When beta-Ag2Te (P21/c) is calculated with HSE06+D3(BJ), the calculated bandgap is 0.00 eV. Measurements on it find a band gap of 0.06 eV (bulk). We ran PBEsol on ScTaInC (P63mc) (+1.6% biaxial strain in the (0001) plane, other dimensions held) and found that its average nearest-neighbour interatomic distance is 2.423 Å, its shortest C nearest-neighbour distance is 2.179 Å and its longest C bond length in the first coordination shell is 2.275 Å. We ran r2SCAN on Hf2W2C3 (R-3m, rhombohedral) (uniaxially strained by +1% along [0001]) and found that its mean density of states in a window of roughly ±0.2 eV centred on E_F is 0.495 states/eV per atom. When Pt3Ni4Ge3Si (P3m1) (+1.6% biaxial strain in the (0001) plane) is calculated with PBEsol, the mean density of states in a window of roughly ±0.4 eV centred on E_F is 0.469 states/eV per atom, the strain energy is 3.639 meV per atom and the mean in-plane stress (negative in compression) is 2.548 GPa. When zinc-blende InP (F-43m) (-1% biaxial strain in the (001) plane) is calculated with GW (G0W0@PBE), the calculated bandgap is 1.05 eV. Experimentally, unstrained InP (zinc blende, F-43m) has a band gap of 1.34 eV (300 K). When LaZrNO2 (I212121) is calculated with SCAN, the conduction-band effective mass is 0.67 m_e. We ran r2SCAN on MnPtNi6 (P4/mmm, tetragonal) and found that its net magnetization is 1.07 μB per atom. When ordered In0.5Ga0.5VO4 (P-3m1, trigonal) is calculated with PBE+U, the mean atomic volume is 13.6 A^3/atom. We ran PBE on Li2MnFeO4 (I-4m2, tetragonal) (uniaxially strained by +1% along [110]) and found that its mean density of states in a window of roughly ±0.2 eV centred on E_F is 0.434 states/eV per atom, its degree of spin polarisation around E_F is -42.11 %, its largest on-site spin moment is 3.780 Bohr magnetons, its strain energy is 0.441 meV per atom and its stress along the uniaxial loading direction (positive for tension) is 2.102 GPa. We ran SevenNet-l3i5 (machine-learned potential) on GeSiN2O (Cc, monoclinic) and found that its mean atomic volume is 13.1 A^3/atom. We ran PET-OMat-S (machine-learned potential) on K2Te3 (dipotassium tritelluride) (Pnma, orthorhombic) and found that its mean atomic volume is 39.5 A^3/atom. Experiment gives it a volume of 37.70 Å³/atom (diffraction). We ran r2SCAN on a 2D slab of Sb2Te3 (diantimony tritelluride) (biaxially strained in plane by -1%) and found that its E_vac − E_CBM is 3.83 eV.